Calculated properties

DFT (PBEsol) run on AuCuSnBi in P3m1, (11-20) surface, 6.5 Å film finished: N(E) within ~0.2 eV of EF = 0.505 states/eV per atom
HSE06 hybrid DFT run on SnW₂S₅Te in Cm, #8, ultrathin sheet, 1L (remark: doubtful) finished: ionisation energy = 6.16 eV
r2SCAN meta-GGA run on InAlPAs in I212121, S substituting for As, 1 in 10 finished: lattice parameter a = 5.789 Å, unit-cell edge length b = 5.792 Å, length of lattice vector c = 11.50 Å, doped-site bond distance d_avg, averaged over the 4 nearest neighbours = 2.550 Å, per-atom volume change ΔV/V0 = -0.151 %
DFT-LDA run on Ga₃BAs₄ in P1, #1 finished: calculated largest gap near EF = 0.328 eV, calculated highest occupied to lowest unoccupied eigenvalue gap = 0.328 eV
r2SCAN meta-GGA run on A15 IrNb₃ finished: N(E) within ~0.4 eV of EF = 0.671 states/eV per atom
r2SCAN meta-GGA run on Zn₅Hg₃Te₈ in Cm, #8 finished: lattice parameter a = 15.38 Å, unit-cell edge length b = 8.886 Å, length of lattice vector c = 7.703 Å
r2SCAN meta-GGA run on SnGe₅Si₅C in Cm, #8 finished: average distance from Sn to the nearest atom = 2.512 Å, average distance from Ge to the nearest atom = 2.226 Å
SOGGA run on Zr2CoGe in P21/m, (001) surface, 6.9 Å film (remark: doubtful: it includes the strain energy of another functional's geometry) finished: specific surface energy = 1.97 J/m2
DFT-LDA run on Ni₄Co₂FeMn in P4/mmm, #123, Ag-for-Co substitution (next to 4 Mn and 8 Ni), 1 out of 8 finished: N(E) within ~0.4 eV of EF = 1.122 states/eV per atom, spin polarisation in the vicinity of the Fermi level = -16.23 %, cell spin magnetic moment = 43.03 μ_B, maximum site-projected spin moment = 3.120 μ_B
r2SCAN meta-GGA run on WS₂O in P6/mmm, #191 finished: volume = 22.7 Å3/atom
DFT (PBEsol) run on cristobalite-like GeSe₂ in I4̄2d, #122, Rh-for-Ge substitution, 1 out of 10 (remark: doubtful: the moment doesn't fit the electron count, so bands are partly filled on this k-mesh) finished: calculated highest occupied to lowest unoccupied eigenvalue gap = 0.000 eV
r²SCAN+SOC run on AgAuPd₆ in P4/mmm, #123, neutral Ag-on-Au antisite defect, 32-atom cell, chemical potentials of the pure elements (remark: doubtful: it includes the strain energy of another functional's geometry) finished: defect formation energy = 0.12 eV
r²SCAN+SOC run on Al₃Ca₄Si in Pmm2, #25 finished: N(E) within ~0.4 eV of EF = 0.513 states/eV per atom
DFT (PBEsol) run on Ba2Au4AgZn3 in C222 finished: lattice parameter a = 6.573 Å, unit-cell edge length b = 6.652 Å, length of lattice vector c = 10.23 Å
DFT (PBEsol) run on TiMo2 in P-3m1, (11-20) surface, 8.8 Å film finished: calculated bandgap = 0.00 eV
DFT (PBEsol) run on M-carbon (C), neutral vacancy (site 3 of 4), cell size N_atoms = 32 finished: average outward movement of the atoms coordinating the defect site = 0.105 Å, maximum atomic displacement in the host lattice = 0.188 Å
HSE06+D3(BJ) run on Sn₂TiZr₂Se₁₀ in P3m1, #156, neutral Zr-on-Sn antisite defect (site 1 of 2), cell size N_atoms = 45 finished: calculated largest gap near EF = 0.496 eV, calculated highest occupied to lowest unoccupied eigenvalue gap = 0.496 eV
HSEsol run on Sc₅CO₅(100) surface in C2/m, #12, 14.2 Å thin film finished: calculated bandgap = 0.00 eV
PET-OMAD-S (machine-learned potential) run on MoV₂Se₆ in C2/m, #12, ultrathin sheet, 1L (remark: doubtful: it includes the strain energy of another functional's geometry) finished: formation energy from the elements = -0.68 eV per atom
HSE06 hybrid DFT run on GaCuSr₂O₃S in P4/nmm, #129 finished: calculated largest gap near EF = 2.054 eV, calculated highest occupied to lowest unoccupied eigenvalue gap = 2.054 eV; vs lab value: band gap 2.43 eV (powder, diffuse reflectance)
DFT (PBEsol) run on CrMnYSi₂ in I4̄m2, #119, Ti-for-Mn substitution, 1 out of 5 finished: substitution energy E_sub = -0.28 eV
r2SCAN meta-GGA run on Ga₃FeMg₂(010) surface in Cmcm, #63, 8.5 Å thin film finished: specific surface energy = 1.28 J/m2
AM05 run on chalcopyrite CdSiAs₂ finished: calculated largest gap near EF = 0.598 eV, calculated highest occupied to lowest unoccupied eigenvalue gap = 0.598 eV; vs lab value: band gap 1.6 eV
r2SCAN meta-GGA run on CoAsS in Pmn2₁, #31, O-for-S substitution, 1 out of 8 finished: N(E) within ~0.4 eV of EF = 0.076 states/eV per atom
r2SCAN meta-GGA run on GaNi₂La₂ in C2/c, #15, Cd-for-Ga substitution, 1 out of 6 finished: substitution energy E_sub = 0.86 eV
HSE12s run on ZnAu₂Ni in P4/mmm, #123, neutral interstitial N, cell size N_atoms = 32 finished: N(E) within ~0.4 eV of EF = 0.275 states/eV per atom
r2SCAN meta-GGA run on AuLaAsH in P3m1, #156 finished: me* = 0.64 m0
PET-OMat-S (machine-learned potential) run on Sn₈Nb₃Ta in P422, #89 finished: isotropic aggregate VS = 2.431 km s⁻¹, Debye temperature (elastic) = 283.3 K
HISS run on CdCoOS in P4/nmm, (100) surface, 11.2 Å film (remark: doubtful: this k-mesh is coarse for a metal) finished: work function = 4.43 eV
r2SCAN meta-GGA run on Rb2ScAgF6 in I4/mmm, Cl substituting for F, 1 in 18 finished: lattice parameter a = 6.368 Å, length of lattice vector c = 8.794 Å, average distance from the dopant atom to the nearest neighboring atom = 2.441 Å, per-atom volume change ΔV/V0 = 3.825 %
r²SCAN+rVV10 run on RuNi₂CaO₆ in R3, #146, neutral Ni-site vacancy (site 2 of 2), 40-atom cell, chemical potentials of the pure elements finished: defect formation energy = 2.11 eV
PET-OMAD-S (machine-learned potential) run on SrIn2P2 in R-3m (remark: without LO-TO splitting) finished: top zone-centre optical mode = 281 cm^-1